Simulation summary

* TiCu2 in P6/mmm: PBEsol formation energy -0.12 eV/atom
* HgZn2SeTe2 in C222: PBEsol formation energy -0.25 eV/atom
* MnRhCoGa in F-43m: PBEsol+DMFT calculated band gap 0.00 eV
* HfV2MoN2 in Imm2: PET-OMAD-S (machine-learned potential) (remark: doubtful: it relaxed to a cell whose proportions differ from the given one's by over 8%) elastic Debye temperature 484.2 K
* ordered Hf1.5Zr1.5N in R32, 1 + 1 superlattice: SCAN+rVV10 (remark: doubtful: it includes the strain energy of another functional's geometry) formation energy -1.08 eV/atom
* AlGaN2 in R3m, 1 + 1 superlattice: PBEsol elastic Debye temperature 724.8 K
* CsLuTe2 in R-3m: PBEsol hole mass (harmonic mean over directions) 0.290 m_e
* Hf2Ga in I4/mcm: PBEsol volume 19.3 Å³/atom; vs expt.: volume = 19.74 Å³/atom (diffraction)
* TaFe2Pt in P4/mmm: RPA@PBEsol (remark: doubtful: it includes the strain energy of another functional's geometry) formation energy -0.29 eV/atom
* NaAgCdSe2 in P3m1: r2SCAN-L volume 24.2 Å³/atom
* HfZr2N in Cmc21: r2SCAN formation energy -1.07 eV/atom
* FeIr3 in Pm-3m: SCAN (remark: not the ground state; doubtful) density of states within about 0.4 eV of the Fermi level 1.002 states/eV per atom
* SrCuAlN in P4/nmm: PBEsol (remark: doubtful) density of states within about 0.4 eV of the Fermi level 0.296 states/eV per atom
* SiSe2 in I-42d: HSE06 volume 26.6 Å³/atom; vs expt.: SiSe2 (Ibam): volume = 28.28 Å³/atom (diffraction)
* Cu2AlGaO4 in P2/c, 2 + 2 superlattice: HSE06 density 5.705 g/cm³, mean distance to the nearest neighbour 1.880 Å, lattice constant a 5.923 Å, lattice constant b 5.844 Å, lattice constant c 5.049 Å, β of the conventional cell 106.5 °
* Mn2FePb3 in Cmmm: r2SCAN net magnetic moment 1.47 μB/atom
* Hf3Zr3MnInBi in P-6, 1 + 1 superlattice: revTPSS density of states within about 0.4 eV of the Fermi level 0.987 states/eV per atom
* Ni4CuAu in P-3m1, 2 + 2 superlattice: OFR2 density of states within about 0.4 eV of the Fermi level 1.166 states/eV per atom, spin polarisation near the Fermi level -62.28 %, largest spin moment on one atom 0.617 μB
* CoCu3 in I4/mmm: AM05 density of states within about 0.4 eV of the Fermi level 1.075 states/eV per atom, spin polarisation near the Fermi level -69.54 %, largest spin moment on one atom 1.394 μB
* TiNbBi in P4/nmm: rev-vdW-DF2 (remark: doubtful: the average over energy may be far from the value at the Fermi level itself, and can even change the other way) density of states within about 0.4 eV of the Fermi level 0.732 states/eV per atom
* HfRh2AsP in P3m1, 3 + 3 superlattice: r2SCAN volume 16.3 Å³/atom
* ordered Zn0.5Cd0.5As2 in F222, 1 + 1 superlattice: OFR2 volume 22.8 Å³/atom
* 3C-SiC in F-43m: PET-OMAD-S (machine-learned potential) volume 10.3 Å³/atom; vs expt.: volume = 10.35 Å³/atom (diffraction)
* Hf2Ta2WRu in Pmm2, 2 + 2 superlattice: AM05 (remark: doubtful: it includes the strain energy of another functional's geometry) formation energy -0.16 eV/atom